PBE run on rhombohedral MnO₂ (#166) finished: magnetic moment = 0.00 Bohr magnetons per atom
r2SCAN run on orthorhombic Rh₃P (#63) finished: average volume per atom = 14.0 Å³ per atom
r²SCAN+rVV10 run on orthorhombic PtTe₂ (#61) finished: density = 8.92 g/cm^3, energy relative to competing phases = 158 meV/atom, crystal binding energy relative to isolated atoms = 3.98 eV/atom [lab value: PtTe2 (moncheite, P-3m1): density = 10.16 g/cm³]
r²SCAN+rVV10 run on orthorhombic BiCaLi (#62) finished: compression modulus = 35 GPa
HSE06 run on CoAsS (P213) finished: calculated VBM–CBM gap = 1.76 eV [lab value: CoAsS (cobaltite, Pca21): band gap = 0.5 eV]
r²SCAN linear response run on orthorhombic KCuCO₃F (#26) finished: energy width of the spin-wave dispersion from a linear-response (LR) calculation = 137 meV, Curie-Weiss temperature from linear response = -199 K, magnon velocity from linear response = 81.0 km s⁻¹
r2SCAN run on tetragonal WTiO₄ (#109) finished: calculated VBM–CBM gap = 0.00 eV
HSE06 run on tetragonal Sn₂ClF₇ (#99) finished: calculated smallest direct band-gap energy E_g,dir = 3.82 eV
PBE run on monoclinic Li₁₃Si₃ (#12) finished: average volume per atom = 15.2 Å³ per atom
r²SCAN+rVV10 run on MgCr2S4 (Fd-3m) finished: average volume per atom = 18.7 Å³ per atom
r2SCAN run on collapsed tetragonal Fe₂CaAs₂ (#139), non-spin-polarized finished: compression modulus = 95 GPa
r2SCAN run on tetragonal GaV (#123), non-spin-polarized finished: density = 7.30 g/cm^3, crystal binding energy relative to isolated atoms = 4.01 eV/atom, density of states at the Fermi energy = 0.69 per eV per atom
optB86b-vdW run on Pt2Te3 (R-3m) finished: density = 9.89 g/cm^3, energy relative to competing phases = 53 meV/atom, density of states at the Fermi energy = 0.40 per eV per atom
rev-vdW-DF2 run on tetragonal SBr₂ (#122) finished: magnetic moment = 0.00 Bohr magnetons per atom
HSE06 run on orthorhombic CuLi₅S₃ (#38) finished: calculated VBM–CBM gap = 3.84 eV
r²SCAN+U run on monoclinic Mn₂NiTeO₆ (#14) finished: average volume per atom = 10.8 Å³ per atom
r2SCAN run on K2MgPdF6 (Pmma) finished: formation energy = -2.83 eV/atom
r2SCAN run on triclinic K₂MgMo₂O₈·2H₂O (#2) finished: magnetic moment = 0.00 Bohr magnetons per atom
r2SCAN run on rhombohedral VNaO₃ (#167) finished: density = 4.02 g/cm^3, crystal binding energy relative to isolated atoms = 5.20 eV/atom [lab value: VNaO3 (β, metamunirite, Pnma): density = 2.92 g/cm³ (calculated from unit cell, X-ray)]
r²SCAN+U run on monoclinic Cr₂CoO₇ (#5) finished: magnetic moment = 0.00 Bohr magnetons per atom
r2SCAN run on hexagonal Zr₅BSb₃ (#193) finished: average volume per atom = 20.1 Å³ per atom
r²SCAN with spin-orbit coupling run on hexagonal CaLiSb (#194) finished: VBM spin splitting (r2SCAN) = 0.000 meV, Rashba spin-orbit coupling strength at the top of the valence band in r2SCAN = 0.00 eV Å, r2SCAN spin splitting at the conduction band minimum = 0.000 meV, CBM Rashba splitting parameter calculated with r²SCAN = 0.00 eV Å, valley splitting at the valence band maximum (r2SCAN) = 0.000 meV
r2SCAN run on cubic Ga₃RuY (#221) finished: average volume per atom = 17.4 Å³ per atom
r²SCAN+rVV10 run on rhombohedral Sc₂HgLi₂Te₅ (#160) finished: calculated VBM–CBM gap = 0.47 eV
r2SCAN run on NaOsAsO6 (P312) finished: energy relative to competing phases = 56 meV/atom
PBE run on La3Al11 (Immm) finished: modulus of elasticity in shear = 47 GPa, E = 115 GPa
r²SCAN+U run on Ruddlesden-Popper Fe₂Sr₃O₇ finished: maximum on-site magnetic moment = 3.48 μ_B, net magnetization = 0.62 T, absolute value of the spin polarization at E_F = 100 %, energy of the lowest non-ferromagnetic order relative to the ferromagnetic state = 1 meV per magnetic atom [lab value: ordered moment = 3.58 μB (for Fe, give or take 0.11, the in-plane moment of an elliptical helix, smaller along c, at 10 K, by neutron diffraction, on a single crystal)]
r²SCAN+rVV10 run on NaNi3O6 (Cm) finished: modulus of elasticity in shear = 39 GPa, E = 99 GPa
r²SCAN+rVV10 run on monoclinic K₂(HF)₄F₂·H₂O (#5) finished: calculated smallest direct band-gap energy E_g,dir = 6.63 eV
r2SCAN run on EuHF (Pnma) finished: average volume per atom = 14.8 Å³ per atom
PBE run on orthorhombic FeZr₃B₄ (#47) finished: formation energy = -0.76 eV/atom
r2SCAN run on La3WN5 (I4/mcm) finished: average volume per atom = 15.8 Å³ per atom